DFT results

| Formula | Symmetry | System | Method | Remark | Result | measured |
|---|---|---|---|---|---|---|
| V₂GeC MAX phase | - | - | r2SCAN meta-GGA | - | electron-phonon resistivity at 300 K 29.0 uOhm cm | resistivity 21 μΩ cm (295 K) |
| tetrasodium orthosilicate (Na₄SiO₄) | P-1 | - | r2SCAN meta-GGA | - | E_above_hull 0.0 meV per atom; cohesive energy per atom 4.54 eV atom⁻¹; ρ 2.69 g/cc | density 2.5 g/cm³ |
| Ag₂BeGeO₄ | I-4 | - | r2SCAN meta-GGA | signs depend on the cell's orientation | ionic part of the EO coefficient r63 2.11 pm/V; ionic part of the EO coefficient r41 0.42 pm/V; ionic part of the EO coefficient r13 -1.26 pm/V; ionic part of the EO coefficient r51 -0.38 pm/V | - |
| Na5AgGe2S7 | C2/c | - | r2SCAN meta-GGA | - | mean Na on-site force constant 29 N/m; mean Ag on-site force constant 35 N/m; mean Ge on-site force constant 268 N/m; mean S on-site force constant 118 N/m | - |
| CaB2C2 | I4/mcm | at 600 K | r2SCAN meta-GGA | - | κ_lat (a axis) 26 W/(m·K); phonon thermal conductivity along b 26 W/(m·K); lattice thermal conductivity along [001] 6.6 W/(m·K) | - |
| CaMg2N2 | P-3m1 | - | r2SCAN meta-GGA | - | pressure coefficient of the highest-frequency mode 4.0 cm-1/GPa; Grüneisen parameter of the highest-frequency mode 0.86; lowest mode Grüneisen constant from 50 cm-1 upwards 0.81; bulk modulus 110 GPa | - |
| AuIn₃O₆ | P-1 | at 300 K | r2SCAN meta-GGA | - | frequency ω at which the normalized cumulative κL of 100 nm grains reaches 50% 85 cm-1; frequency ω at which the normalized cumulative κL of 100 nm grains reaches 90% 232 cm-1 | - |
| chalcopyrite MgSnAs₂ | I-42d | electron carriers | r2SCAN + SOC | - | Seebeck coefficient S at T = 300 K and doping concentration 1e+18 cm⁻³ -202 μV K⁻¹; Seebeck coefficient S at T = 300 K and doping concentration 1e+19 cm⁻³ -67 μV K⁻¹; Seebeck coefficient S at T = 300 K and doping concentration 1e+20 cm⁻³ -36 μV K⁻¹ | - |
| Y₃(BO₃)S₃ | P-1 | at 600 K | r2SCAN meta-GGA | - | κL 1.7 W/(m·K); lattice thermal conductivity without isotope scattering 1.7 W/(m·K); lattice thermal conductivity of a polycrystal with 100 nm grains 1.5 W/(m·K); lattice heat diffusivity 0.75 mm²/s; heat capacity at constant volume (Cv) 2.32 MJ/(m³ K); heat-capacity-weighted anharmonic phonon linewidth as a percentage of frequency 4.6 | - |
| CsAuS | Cmcm | electron carriers | r2SCAN + SOC | - | Seebeck coefficient S at T = 300 K and doping concentration 1e+18 cm⁻³ -453 μV K⁻¹; Seebeck coefficient S at T = 300 K and doping concentration 1e+19 cm⁻³ -258 μV K⁻¹; Seebeck coefficient S at T = 300 K and doping concentration 1e+20 cm⁻³ -89 μV K⁻¹; Seebeck coefficient S at T = 300 K and doping concentration 1e+21 cm⁻³ -37 μV K⁻¹ | - |
| HgZn₃S₄ | Pmn2₁ | - | r2SCAN meta-GGA | - | NLO coefficient d_powder 11.0 pm/V; max. d_SHG (all polarizations parallel) 21.8 pm/V; Miller's delta 0.087 pm/V | - |
| NaH₂PO₄·H₂O | Pna2₁ | - | r2SCAN meta-GGA | - | vibrational frequency with the highest IR intensity 2829 cm-1; IIR of the strongest band 1966 km/mol; IR intensity summed over all modes 11710 km/mol; largest ωLO among the polar modes 3655 cm-1 | - |